crystal & symmetry & system & method & remark & result & lab value \\
\hline
ordered W$_{0.25}$Mo$_{0.75}$Te$_{2}$ & Pmm2 & under +4.5% shear between [010] and [001] & HSE06@PBE & - & calculated smallest valence-to-conduction band gap at the same k-point 1.273 eV & - \\
HfNb & C2/m & - & MACE-MPA-0 (machine-learned potential) & - & lowest zone-centre optic mode frequency (negative when imaginary) 66.85 1/cm & - \\
O$_{6}$Pb$_{2}$ScTa & Amm2 & under biaxial strain of +1.5% in the (100) plane & GGA-PBE & doubtful & conduction-band effective mass 0.38 m0 & - \\
As$_{2}$In$_{4}$NP & P-42m & - & PET-MAD-S 1.6 (machine-learned potential) & - & G$_{VRH}$ 28.88 GPa; VRH Young's modulus 76.46 GPa; single-crystal elastic constant C11 97.06 GPa; single-crystal elastic constant C12 60.02 GPa; single-crystal elastic constant C13 59.26 GPa; single-crystal elastic constant C33 99.35 GPa & - \\
LaNaO$_{6}$Zr$_{2}$ & I-42m & - & GGA-PBE & - & ΔH$_{f}$ -3.19 eV atom⁻¹ & - \\
BrCa$_{2}$ClH$_{2}$ & P4mm & - & PBE+D3(BJ) & - & bulk elastic modulus 37 GPa & - \\
wurtzite InN & P63mc & -1% uniaxial strain along [0001] & AM05 & without LO-TO splitting & highest-frequency Γ mode without LO–TO splitting 562 1/cm & InN (F-43m): highest zone-centre phonon 457 cm⁻¹ (film, Raman scattering) \\
SnTaTe$_{4}$ & - & 2D form & GGA-PBE & - & mean nearest-neighbour (NN) spacing 2.838 Å; vertical height h between the lowest and highest atoms 3.490 Å; a-axis lattice constant 3.804 Å; length of lattice vector b 7.445 Å; mean bond length between the Te site and its 3 nearest neighbours 2.918 Å & - \\
ordered In$_{0.25}$Ga$_{0.75}$Te & P3m1 & - & HSE06@PBE & - & calculated smallest valence-to-conduction band gap at the same k-point 0.800 eV & - \\
BiScO$_{3}$ (bismuth scandium oxide) & Pm-3m & - & LAK & - & calculated E$_{gap}$ 1.17 eV & - \\
MoO$_{6}$Re & P4/mmm & under biaxial strain of +0.8% in the (001) plane & PET-OMat-S (machine-learned potential) & - & average volume per atom 14.0 Å3/atom & - \\
BN & F-43m & - & GW (G₀W₀@PBE) & - & calculated E$_{gap}$ 6.06 eV & band gap 6.4 eV (zincblende, 300 K) \\
ordered Pt$_{2}$Ge$_{0.5}$Si$_{0.5}$ & P-6m2 & at a pressure of 6 GPa & GGA-PBE & - & a-axis lattice constant 4.152 Å; unit cell dimension c 6.056 Å; theoretical density 16.18 g cm⁻³; mean nearest-neighbour (NN) spacing 2.537 Å; mean first-shell distance ⟨R⟩ for the Pt site 2.781 Å & - \\
O$_{9}$Sn$_{2}$Sr$_{3}$Zr & Cmmm & under biaxial strain of +1% in the (010) plane & GGA-PBEsol & - & conduction-band effective mass 0.31 m0 & - \\
Ag$_{2}$LaLi & P4/mmm & - & PW91 & - & Θ$_{D}$ (elastic) 194.6 K & - \\
Cu$_{2}$PSe & R-3m & - & MACE-MPA-0 (machine-learned potential) & - & lowest zone-centre optic mode frequency (negative when imaginary) 54.57 1/cm & - \\